DFT results

r²SCAN+U gives Ni3V2O6 in P-1 a volume of 9.9 Å³ per atom.

r²SCAN+rVV10 gives Hf2MoO7 in P21 a volume of 11.8 Å³ per atom.

r2SCAN gives Sn3Au2Mn in P3m1, #156 a volume of 24.9 Å³ per atom.

r²SCAN+U gives TaMnBaO5 in C2/m, #12 a volume of 12.7 Å³ per atom.

r2SCAN gives magnesium scandium sulfide (MgSc2S4) in Fd-3m, #227 a volume of 21.6 Å³ per atom. As measured, it has a volume of 21.43 Å³/atom (diffraction).

r2SCAN gives Ru3Co in P-6m2, #187 a volume of 12.9 Å³ per atom.

r2SCAN gives Sc3GdO6 in P6_3/m, #176 a volume of 13.0 Å³ per atom.

r2SCAN gives InRuCa2 in R3m, #160 a volume of 26.6 Å³ per atom.

r2SCAN gives Al3AgO5 in Cm, #8 a volume of 10.1 Å³ per atom.

r²SCAN+U predicts that IrSc2Ni3Ba6O18 in R-3m, #166 has a volume of 13.7 Å³ per atom.

r2SCAN gives CuZr2Si in Pnma, #62 a volume of 17.5 Å³ per atom.

r2SCAN predicts that MgWAg2 in P4/nmm has a volume of 17.1 Å³ per atom.

r2SCAN predicts that AlBe4O4N in R-3m, #166 has a volume of 7.3 Å³ per atom.

r²SCAN+rVV10 gives indium antimonide (InSb) in R-3m, #166 a volume of 35.0 Å³ per atom. Experimentally, InSb (F-43m) has a volume of 34.12 Å³/atom (diffraction).

LDA gives Nb4C3N in R-3m, #166 a volume of 10.7 Å³ per atom.

r2SCAN gives GaCu5O4 in P-3m1, #164 a volume of 11.9 Å³ per atom.

r²SCAN+U+rVV10 predicts that Fe2In3GaO9 in Cmcm has a volume of 11.6 Å³ per atom.

r2SCAN gives Hf3O4 in I-4m2, #119 a volume of 11.9 Å³ per atom.

r2SCAN gives Sn2Al3F17 in C2, #5 a volume of 13.2 Å³ per atom.

PBEsol gives MnTa in Pm-3m, #221 a volume of 13.8 Å³ per atom.

r²SCAN+U+rVV10 gives MoCoTeO6 in P2_12_12, #18 a volume of 12.8 Å³ per atom. Experimentally, it has a volume of 13.10 Å³/atom (diffraction).

r2SCAN predicts that MgDy2S4 in Fd-3m, #227 has a volume of 24.6 Å³ per atom.

r2SCAN predicts that W4CaAs4 in Cmmm, #65 (spin polarisation off) has a volume of 19.1 Å³ per atom.

r²SCAN+rVV10 predicts that AuZn2Bi in P21/m has a volume of 20.5 Å³ per atom.

r²SCAN+rVV10 predicts that SnGaBi2Te6 in Cm, #8 has a volume of 34.0 Å³ per atom.

r²SCAN+rVV10 predicts that Sn2ZnSiO5 in P2_1/c, #14 has a volume of 14.4 Å³ per atom.

r2SCAN gives SnAg2SrO4 in C2/c, #15 a volume of 16.3 Å³ per atom.

r2SCAN predicts that NiGe6 in P-3m1, #164 has a volume of 20.4 Å³ per atom.

r²SCAN+rVV10 gives zinc thioaluminate (ZnAl2S4) in I-4, #82 (spin polarisation off) a volume of 20.5 Å³ per atom. As measured, ZnAl2S4 (Fd-3m) has a volume of 17.88 Å³/atom (diffraction).

r2SCAN gives YRhB2O6 in C2/c a volume of 9.2 Å³ per atom.

r2SCAN gives W2MoN5 in P31m a volume of 10.5 Å³ per atom.

r2SCAN gives Ta2NdRbO6 in Cm, #8 a volume of 14.8 Å³ per atom.